Q: What does r²SCAN+rVV10 give for Y6In2O (space group Fm-3m) (remark: the magnetic order is undecided)?
A: The maximum local moment m_max is 0.20 μ_B, the magnetisation μ_0M is 0.00 T, the modulus of the electron spin polarization P(E_F) is 0.00 % and the min(E_non-FM) − E_FM is -1 meV per magnetic atom.

Task: estimate the r²SCAN+U result for MnIn₂F₆ (space group Imma, No. 74).
Answer: maximum local moment m_max 4.22 μ_B, magnetisation μ_0M 0.00 T and min(E_non-FM) − E_FM -7 meV per magnetic atom

Q: What does r2SCAN give for Ni3(O2)4 (space group R-3)?
A: The maximum local moment m_max is 1.39 μ_B, the magnetisation μ_0M is 0.13 T, the modulus of the electron spin polarization P(E_F) is 38 % and the min(E_non-FM) − E_FM is -20 meV per magnetic atom.

Q: What does r²SCAN+U give for MnSiO₃ (space group P2₁/c, No. 14)?
A: The maximum local moment m_max is 4.23 μ_B, the magnetisation μ_0M is 0.00 T and the min(E_non-FM) − E_FM is -15 meV per magnetic atom.

Q: What does r²SCAN+rVV10 give for TlCrSnS₄ (space group Pm, No. 6)?
A: The maximum local moment m_max is 2.75 μ_B, the magnetisation μ_0M is 0.00 T and the min(E_non-FM) − E_FM is -20 meV per magnetic atom.

Task: estimate the r²SCAN+rVV10 result for NaCd4O5 (space group Immm).
Answer: maximum local moment m_max 0.21 μ_B, magnetisation μ_0M 0.09 T, modulus of the electron spin polarization P(E_F) 93 % and min(E_non-FM) − E_FM 7 meV per magnetic atom

Q: What does r2SCAN give for Fe₇Ga₃ (space group C2/m, No. 12)?
A: The maximum local moment m_max is 2.72 μ_B, the magnetisation μ_0M is 1.67 T, the modulus of the electron spin polarization P(E_F) is 20 % and the min(E_non-FM) − E_FM is 46 meV per magnetic atom.

Task: estimate the r2SCAN result for ScCrC2 (space group Pmmn) (remark: the magnetic order is undecided).
Answer: maximum local moment m_max 1.21 μ_B, magnetisation μ_0M 0.31 T, modulus of the electron spin polarization P(E_F) 2 % and min(E_non-FM) − E_FM 5 meV per magnetic atom

Task: estimate the r2SCAN result for Mn3O4 (space group I41/amd).
Answer: maximum local moment m_max 3.91 μ_B, magnetisation μ_0M 0.00 T and min(E_non-FM) − E_FM -84 meV per magnetic atom
Experimentally, it has an ordered moment of 3.17 μB (hausmannite, for Mn, 29 K, octahedral B' site) and a saturation magnetisation of 0.274 T (body-centred tetragonal, 0 K).

Task: estimate the r²SCAN+U result for cubic BaFeO₃.
Answer: maximum local moment m_max 3.60 μ_B, magnetisation μ_0M 0.75 T, modulus of the electron spin polarization P(E_F) 62 % and min(E_non-FM) − E_FM 30 meV per magnetic atom
Measurements on it find a saturation moment per atom of 0.7 μB (cubic perovskite, powder, in a saturating field, magnetisation).

Q: What does r²SCAN+U give for CuMnPO4 (space group Cmcm)?
A: The maximum local moment m_max is 4.27 μ_B, the magnetisation μ_0M is 0.00 T and the min(E_non-FM) − E_FM is -12 meV per magnetic atom.

Task: estimate the r²SCAN+rVV10 result for VS₄I (space group P1̄, No. 2).
Answer: maximum local moment m_max 0.64 μ_B, magnetisation μ_0M 0.00 T, modulus of the electron spin polarization P(E_F) 0.00 % and min(E_non-FM) − E_FM -32 meV per magnetic atom

Q: What does r²SCAN+U give for BaGd₂NiO₅ (space group Immm, No. 71)?
A: The maximum local moment m_max is 6.86 μ_B, the magnetisation μ_0M is 0.00 T and the min(E_non-FM) − E_FM is -22 meV per magnetic atom.

Task: estimate the r2SCAN result for Mg₅NiPt₆ (space group Immm, No. 71) (remark: the magnetic order is undecided).
Answer: maximum local moment m_max 0.90 μ_B, magnetisation μ_0M 0.00 T, modulus of the electron spin polarization P(E_F) 0.00 % and min(E_non-FM) − E_FM -3 meV per magnetic atom

Task: estimate the r²SCAN+U result for YTi₂O₅ (space group Pmn2₁, No. 31).
Answer: maximum local moment m_max 0.59 μ_B and magnetisation μ_0M 0.00 T

Task: estimate the r2SCAN result for Y₁₁Ta₅O₂₈ (space group C2/m, No. 12).
Answer: maximum local moment m_max 0.12 μ_B and magnetisation μ_0M 0.04 T

Q: What does r2SCAN give for ScMoSi (space group P4/nmm) (remark: the magnetic order is undecided)?
A: The maximum local moment m_max is 0.08 μ_B, the magnetisation μ_0M is 0.04 T, the modulus of the electron spin polarization P(E_F) is 43 % and the min(E_non-FM) − E_FM is 2 meV per magnetic atom.

Task: estimate the r2SCAN result for G-phase Ti₆Co₇Al₁₆.
Answer: maximum local moment m_max 0.32 μ_B, magnetisation μ_0M 0.11 T and modulus of the electron spin polarization P(E_F) 51 %

Q: What does OFR2 give for Co₂CuGe₂ (space group P6̄m2, No. 187) (remark: the magnetic order is undecided)?
A: The maximum local moment m_max is 0.92 μ_B, the magnetisation μ_0M is 0.00 T, the modulus of the electron spin polarization P(E_F) is 0.00 % and the min(E_non-FM) − E_FM is -3 meV per magnetic atom.

Task: estimate the r2SCAN result for Th₄ZnGa₃ (space group Imm2, No. 44) (remark: the magnetic order is undecided).
Answer: maximum local moment m_max 0.20 μ_B and magnetisation μ_0M 0.08 T

Task: estimate the r²SCAN+U result for NaGdCu₂F₈ (space group I422, No. 97) (remark: the magnetic order is undecided).
Answer: maximum local moment m_max 6.87 μ_B, magnetisation μ_0M 0.39 T and min(E_non-FM) − E_FM -2 meV per magnetic atom

Task: estimate the r2SCAN result for LiLa₂Ni₄Ge₃ (space group P4mm, No. 99) (remark: the magnetic order is undecided).
Answer: maximum local moment m_max 0.47 μ_B, magnetisation μ_0M 0.05 T, modulus of the electron spin polarization P(E_F) 16 % and min(E_non-FM) − E_FM -1 meV per magnetic atom

Task: estimate the HSE06 result for BiCo2O6 (space group P42/mnm) (remark: the magnetic order is undecided).
Answer: maximum local moment m_max 1.57 μ_B, magnetisation μ_0M 0.37 T and min(E_non-FM) − E_FM 16 meV per magnetic atom

Q: What does r2SCAN give for Fe₁₂SiB₅ (space group I422, No. 97)?
A: The maximum local moment m_max is 2.41 μ_B, the magnetisation μ_0M is 1.86 T, the modulus of the electron spin polarization P(E_F) is 58 % and the min(E_non-FM) − E_FM is 138 meV per magnetic atom.